DFT results

compound & space group & system & theory & result & observed \\
\hline
VTl2F4 & I4/mmm & +2.4% biaxial strain in the (001) plane & r2SCAN & mean atomic volume 17.5 Å³ per atom & - \\
3R-tantalum diselenide & R3m & +1.5% [1$\bar{1}$00]/[11$\bar{2}$0] shear strain & r2SCAN & theoretical VBM–CBM gap 0.00 eV & unstrained TaSe2 (R3m): band gap 0 eV (a metal, no gap) \\